| compound | space group | system | functional | remark | result | experiment |
|---|---|---|---|---|---|---|
| GaAlPSb | P3m1 | - | LDA | doubtful: it includes the strain energy of another functional's geometry | formation energy -0.2 eV per atom | - |
| InGaAlSb3 | Cm | -3% axial strain in the [001] direction | r²SCAN | without LO-TO splitting | highest zone-center phonon frequency 309 cm⁻¹ | - |
| tetragonal Bi4Ti3O12 | - | - | r²SCAN | - | theoretical smallest direct gap 2.800 eV | - |
| CBrN | Pmmn | under 1.5 GPa | HSE06+D3 | - | lowest optical phonon at the zone centre (negative if imaginary) 54.48 cm⁻¹ | - |
| Al2Si2O7 | P21/m | - | GGA-PBEsol | - | hole mass (harmonic mean over directions) 1.892 m_e | - |
| TiCl2 | Fmm2 | under biaxial strain of +1% in the (010) plane, other dimensions fixed | HSE06+D3 | doubtful | mean electron effective mass 1.07 electron masses | - |
| Hf4Co3Au | Pm | - | LDA | - | density of states within about 0.2 eV of the Fermi level 0.712 states/eV per atom | - |
| LaMnIn5 | P4/mmm | +1% (100) biaxial strain | r2SCAN+SOC | - | density of states within about 0.2 eV of the Fermi level 0.496 states/eV per atom; largest spin moment on one atom 3.591 μB; largest orbital moment on one atom, in size 0.007 μB | - |
| ZrMoSi | Pnma | +1.5% biaxial strain in the (001) plane, other dimensions held | vdW-DF3-opt1 | - | density of states within about 0.4 eV of the Fermi level 0.499 states/eV per atom | - |
| LiLuNiGe | F-43m | - | optB86b-vdW | - | theoretical band gap 0.6 eV | - |
| Mg2ZnHgSe4 | Cm | -1% axial strain in the [100] direction | HSE06 | - | volume 26 Å³ per atom | - |
| C3H9ClPb | P21/m | under 4 GPa | PBEsol+D3(BJ) | - | theoretical band gap 4.2 eV | - |
| Bi2VAlO6 | P4/mmm | - | SevenNet-0 (machine-learned potential) | without LO-TO splitting | highest zone-center phonon frequency 664 cm⁻¹ | - |
| Hg2Sn2P3Sb | C2 | - | MACE-MPA-0 (machine-learned potential) | without LO-TO splitting | highest zone-center phonon frequency 295 cm⁻¹ | - |
| MnN | I4/mmm | -1% (100) biaxial strain | GGA-PBEsol | - | density of states within about 0.4 eV of the Fermi level 0.566 states/eV per atom; largest spin moment on one atom 2.696 μB; energy relative to the unstrained cell 2.561 meV/atom; mean in-plane stress, positive in tension -4.873 GPa | unstrained MnN (theta-MnN, tetragonally distorted NaCl type, I4/mmm): ordered moment = 3.3 μB (for Mn, 300 K, neutron powder diffraction) |
| Ta2Ir5RuSi4 | I4/mmm | - | MACE-MPA-0 (machine-learned potential) | - | volume 14 Å³ per atom | - |
| CaAg2S2 | P-3m1 | - | evGW@r2SCAN | - | theoretical band gap 2.1 eV | - |
| Mn2IrRh2PtAl2 | P-4m2 | P-4m2 atomic arrangement with 33% mixed pairs | HSEsol | doubtful: it includes the strain energy of another functional's geometry | energy relative to the P-4m2 order with 100% unlike pairs 14.66 meV/atom | - |
| Hf2Zr6ON | Fm-3m | +0.5% axial strain in the [110] direction | r²SCAN | - | volume 19 Å³ per atom | - |
| BaLi4Se3 | Cmcm | - | GGA-PBEsol | - | hole mass (harmonic mean over directions) 0.665 m_e | - |
| C6H11NO2 | P-1 | +1.5% axial strain in the [010] direction | PET-MAD-S 1.6+D3(BJ) (machine-learned potential) | - | energy relative to the unstrained cell -0.185 meV/atom | - |
| 1T-Gd2CCl2 | - | - | LDA+U | - | largest spin moment on one atom 6.883 μB | - |
| FeNiSb | P-62m | - | PBEsol+SOC | not the ground state | net magnetic moment 0.7 μB per atom | FeNiSb (C1_b half-Heusler, F-43m): saturation moment per atom = 0.787 μB |
| HfNi7 | P-6m2 | +3.6% shear strain between [1-100] and [0001] | GGA-PBEsol | doubtful | spin polarisation near the Fermi level -42.79 % | - |